Task: estimate the r2SCAN, harmonic result for tetragonal Li<sub>8</sub>Ca<sub>3</sub>MgF<sub>16</sub> (I4/mmm).
Answer: frequency of the lowest-lying optic mode at the Brillouin-zone centre (r²SCAN, imaginary taken as negative) 31 cm^-1, ω<sub>max</sub>(Γ) (r2SCAN, no LO-TO splitting) 633 cm^-1, lowest cell-doubling phonon frequency (r2SCAN, negative if imaginary) 18 cm^-1, max. imag. phonon freq. (r2SCAN, listed as negative, 0 if none) 0 cm^-1, highest phonon frequency calculated with r2SCAN 658 cm^-1 and mean phonon wavenumber at the r²SCAN level 307 cm^-1

Q: What does r2SCAN, harmonic give for rhombohedral copper(I) aluminate (R-3m)?
A: The frequency of the lowest-lying optic mode at the Brillouin-zone centre (r²SCAN, imaginary taken as negative) is -119 cm^-1, the ω<sub>max</sub>(Γ) (r2SCAN, no LO-TO splitting) is 639 cm^-1, the lowest cell-doubling phonon frequency (r2SCAN, negative if imaginary) is -97 cm^-1, the max. imag. phonon freq. (r2SCAN, listed as negative, 0 if none) is -119 cm^-1 and the highest phonon frequency calculated with r2SCAN is 788 cm^-1.
As measured, it has a highest zone-centre phonon of 767 cm⁻¹ (delafossite, powder, Raman spectroscopy).

Q: What does r2SCAN+rVV10, harmonic give for rhombohedral K<sub>2</sub>Na<sub>2</sub>BaSb<sub>2</sub> (R-3m) (element: Ba)?
A: The frequency of the lowest-lying optic mode at the Brillouin-zone centre (r²SCAN, imaginary taken as negative) is 63 cm^-1, the ω<sub>max</sub>(Γ) (r2SCAN, no LO-TO splitting) is 182 cm^-1, the lowest cell-doubling phonon frequency (r2SCAN, negative if imaginary) is 16 cm^-1, the max. imag. phonon freq. (r2SCAN, listed as negative, 0 if none) is 0 cm^-1, the highest phonon frequency calculated with r2SCAN is 194 cm^-1 and the mean phonon wavenumber at the r²SCAN level is 102 cm^-1.

Q: What does r2SCAN, harmonic give for Rh2Sb (Pnma) (element: Sb)?
A: The frequency of the lowest-lying optic mode at the Brillouin-zone centre (r²SCAN, imaginary taken as negative) is 64 cm^-1, the ω<sub>max</sub>(Γ) (r2SCAN, no LO-TO splitting) is 229 cm^-1, the lowest cell-doubling phonon frequency (r2SCAN, negative if imaginary) is 40 cm^-1, the max. imag. phonon freq. (r2SCAN, listed as negative, 0 if none) is 0 cm^-1, the highest phonon frequency calculated with r2SCAN is 235 cm^-1 and the mean phonon wavenumber at the r²SCAN level is 146 cm^-1.

Q: What does r2SCAN+rVV10, harmonic give for orthorhombic TiSCl (Pmmn)?
A: The frequency of the lowest-lying optic mode at the Brillouin-zone centre (r²SCAN, imaginary taken as negative) is 116 cm^-1, the ω<sub>max</sub>(Γ) (r2SCAN, no LO-TO splitting) is 377 cm^-1, the lowest cell-doubling phonon frequency (r2SCAN, negative if imaginary) is -47 cm^-1, the most negative phonon frequency with r2SCAN+rVV10 (imaginary shown as negative, 0 if no mode is imaginary) is -47 cm^-1 and the highest phonon frequency calculated with r2SCAN is 389 cm^-1.

Q: What does r2SCAN, harmonic give for orthorhombic sodium phosphate dibasic (Pmn2<sub>1</sub>)?
A: The frequency of the lowest-lying optic mode at the Brillouin-zone centre (r²SCAN, imaginary taken as negative) is 84 cm^-1, the ω<sub>max</sub>(Γ) (r2SCAN, no LO-TO splitting) is 3046 cm^-1, the lowest cell-doubling phonon frequency (r2SCAN, negative if imaginary) is 12 cm^-1, the max. imag. phonon freq. (r2SCAN, listed as negative, 0 if none) is 0 cm^-1, the highest phonon frequency calculated with r2SCAN is 3125 cm^-1 and the mean phonon wavenumber at the r²SCAN level is 577 cm^-1.

Task: estimate the r2SCAN, harmonic result for LiSrH2F (P4/mmm).
Answer: frequency of the lowest-lying optic mode at the Brillouin-zone centre (r²SCAN, imaginary taken as negative) 160 cm^-1, ω<sub>max</sub>(Γ) (r2SCAN, no LO-TO splitting) 1161 cm^-1, lowest cell-doubling phonon frequency (r2SCAN, negative if imaginary) -53 cm^-1 and highest phonon frequency calculated with r2SCAN 1273 cm^-1

Task: estimate the r2SCAN, harmonic result for orthorhombic Ca<sub>2</sub>Pd<sub>2</sub>Cd (Immm) (element: Cd).
Answer: frequency of the lowest-lying optic mode at the Brillouin-zone centre (r²SCAN, imaginary taken as negative) 72 cm^-1, ω<sub>max</sub>(Γ) (r2SCAN, no LO-TO splitting) 204 cm^-1, lowest cell-doubling phonon frequency (r2SCAN, negative if imaginary) 52 cm^-1, max. imag. phonon freq. (r2SCAN, listed as negative, 0 if none) 0 cm^-1, highest phonon frequency calculated with r2SCAN 210 cm^-1 and mean phonon wavenumber at the r²SCAN level 123 cm^-1

Q: What does r2SCAN+rVV10, harmonic give for NiRuSb2 (P21/m) (element: Sb)?
A: The frequency of the lowest-lying optic mode at the Brillouin-zone centre (r²SCAN, imaginary taken as negative) is 75 cm^-1, the ω<sub>max</sub>(Γ) (r2SCAN, no LO-TO splitting) is 247 cm^-1, the lowest cell-doubling phonon frequency (r2SCAN, negative if imaginary) is 52 cm^-1, the max. imag. phonon freq. (r2SCAN, listed as negative, 0 if none) is 0 cm^-1, the highest phonon frequency calculated with r2SCAN is 248 cm^-1 and the mean phonon wavenumber at the r²SCAN level is 155 cm^-1.

Q: What does r2SCAN, harmonic give for BaZn7S8 (P-4m2)?
A: The frequency of the lowest-lying optic mode at the Brillouin-zone centre (r²SCAN, imaginary taken as negative) is 19 cm^-1, the ω<sub>max</sub>(Γ) (r2SCAN, no LO-TO splitting) is 340 cm^-1, the lowest cell-doubling phonon frequency (r2SCAN, negative if imaginary) is 10 cm^-1, the max. imag. phonon freq. (r2SCAN, listed as negative, 0 if none) is 0 cm^-1, the highest phonon frequency calculated with r2SCAN is 341 cm^-1 and the mean phonon wavenumber at the r²SCAN level is 202 cm^-1.